Co6NiTi2Si2 (P3m1) by DFT-r2SCAN => E_form -0.2 eV per atom
CoSnNi6 (P4/mmm) by DFT-r2SCAN => 589 nm reflectivity 68.17 %, 589 nm refractive index 2.219, absorption index k at 589 nm 4.186, 193 nm refractive index 1.379, absorption index k at 193 nm 2.074
Ni3O8 (R-3) by MACE-MPA-0 (machine-learned potential) => elastic stiffness coefficient c44 75.85 GPa, ν (Hill average) 0.238, polycrystalline longitudinal sound velocity 7.032 km s⁻¹, polycrystalline transverse sound velocity 4.121 km s⁻¹, elastic Debye temperature θ_D 639.4 K
Li2PbO3 (Cmc21) by DFT-PBEsol (remark: without LO-TO splitting) => highest optical phonon frequency at Γ 591 cm^-1
Sc4SbS2 (Cmcm) by DFT-r2SCAN => DOS within ~0.4 eV of E_F 0.547 states/eV per atom
AgAlSe2O8 (C2/m) by PBEsol+D3(BJ) (remark: doubtful: it includes the strain energy of another functional's geometry) => E_form -1.1 eV per atom
W4Mn3 (R-3m) by r2SCAN+rVV10 => net magnetic moment μ 1.0 μB per atom
BiInO3 (Pna21), +1.6% uniaxial strain along [010], other dimensions held by DFT-HSE06 => calculated E_g^dir 4.264 eV
Sc3Cd2In (P4/mmm) by DFT-PBEsol => density 6.157 g cm⁻³, mean nearest-neighbour (NN) spacing 3.019 Å, lattice constant a 3.484 Å, c 10.54 Å, average nearest-neighbor distance at the 14-coordinate Cd site 3.218 Å
Sn2Zn3Se2Te3 (C2/m) by PET-OMAD-S (machine-learned potential) => E_form -0.3 eV per atom
TaMoCo (I4mm) by DFT (LDA) => DOS within ~0.2 eV of E_F 1.417 states/eV per atom, Fermi-surface average of v_F 2.602 10⁵ m/s, spin polarization near the Fermi level 0.47 %, maximum local spin moment 0.773 Bohr magnetons
Zr3MoSe2Te6 (P2/m) by PET-OMAD-S (machine-learned potential) (remark: doubtful: it includes the strain energy of another functional's geometry) => E_form -0.8 eV per atom
C6H7NO3 (P21/m) by MACE-MPA-0+D3(BJ) (machine-learned potential) => V/N 10 Å³/atom [lab value: volume 9.54 Å³/atom (200 K, diffraction)]
TlSbTe2 (R-3m), at 3 GPa by DFT-r2SCAN => relative volume change -7.375 %
K2CdTiO4 (I-4) by MACE-MPA-0 (machine-learned potential) (remark: doubtful: it relaxed to a cell whose proportions differ from the given one's by over 8%) => elastic stiffness coefficient c44 24.16 GPa, ν (Hill average) 0.359, polycrystalline longitudinal sound velocity 4.091 km s⁻¹, polycrystalline transverse sound velocity 1.917 km s⁻¹, elastic Debye temperature θ_D 242.5 K
MgHg2SSe2 (P3m1) by PBEsol+D3(BJ) => DOS within ~0.2 eV of E_F 0.384 states/eV per atom